magnesium pyrovanadate (C2/c); DFT-HSE06; volume 13.4 Å3/atom [experimental value: Mg2V2O7 (P-1): volume = 12.13 Å³/atom (diffraction)]
C54 TiSi2 (Fddd); DFT-PBEsol; volume 13.8 Å3/atom [experimental value: volume = 14.14 Å³/atom (diffraction)]
In$_5$Co$_2$Zr$_2$Sc$_2$ (Pbam); DFT-r2SCAN; volume 20.1 Å3/atom
Ni$_4$MgO$_8$ (Imm2); r2SCAN+U; volume 10.1 Å3/atom
Mn$_3$Cd$_2$O$_8$ (C2/m); DFT-r2SCAN; volume 11.2 Å3/atom [experimental value: volume = 11.22 Å³/atom (diffraction)]
lanthanum oxyiodide (P4/nmm); rev-vdW-DF2; volume 26.2 Å3/atom [experimental value: volume = 26.12 Å³/atom (diffraction)]
ZnNi$_6$Sb (P-6m2); DFT-r2SCAN; volume 11.8 Å3/atom
Sc$_3$AsTe$_2$ (C2/c); DFT-r2SCAN; volume 23.8 Å3/atom
MoTiC$_2$ (R-3m); DFT-r2SCAN; volume 10.2 Å3/atom
Bi$_3$YO$_6$ (Ia-3); DFT-r2SCAN; volume 16.5 Å3/atom
RuB (P-6m2); DFT-r2SCAN; volume 10.1 Å3/atom
Rh$_3$Nd$_3$Si (Cmcm); DFT-r2SCAN; volume 21.6 Å3/atom
Pr$_{10}$Sb$_3$Te$_3$ (P-62m); r2SCAN+rVV10; volume 30.9 Å3/atom
hcp Zn (P63/mmc); DFT-r2SCAN; volume 14.3 Å3/atom [experimental value: volume = 15.21 Å³/atom (diffraction)]
Ni$_2$Cs$_3$F$_7$ (I4/mmm); r2SCAN+U; volume 16.9 Å3/atom
Ag3GeO4 (P-43n); DFT-r2SCAN; volume 13.7 Å3/atom
SrLi$_2$SiTe$_4$ (I-42m); DFT-r2SCAN; volume 30.3 Å3/atom
orthorhombic Bi2Se3 (Pnma); r2SCAN+rVV10; volume 28.4 Å3/atom [experimental value: volume = 28.11 Å³/atom (diffraction)]
EuCu3O4 (Pm-3n); r2SCAN+U; volume 11.4 Å3/atom
hcp zirconium; DFT-r2SCAN; volume 23.5 Å3/atom [experimental value: volume = 23.28 Å³/atom (diffraction)]
Au$_3$Na$_8$ (R-3m); r2SCAN+rVV10; volume 22.9 Å3/atom
η-carbide-type Pd$_2$Zr$_4$O; DFT-r2SCAN; volume 17.4 Å3/atom [experimental value: volume = 17.24 Å³/atom (diffraction)]
Dy2MnTcO6 (P21/c); r2SCAN+U; volume 11.9 Å3/atom
GdMgSn (I4/mmm); DFT-r2SCAN; volume 26.0 Å3/atom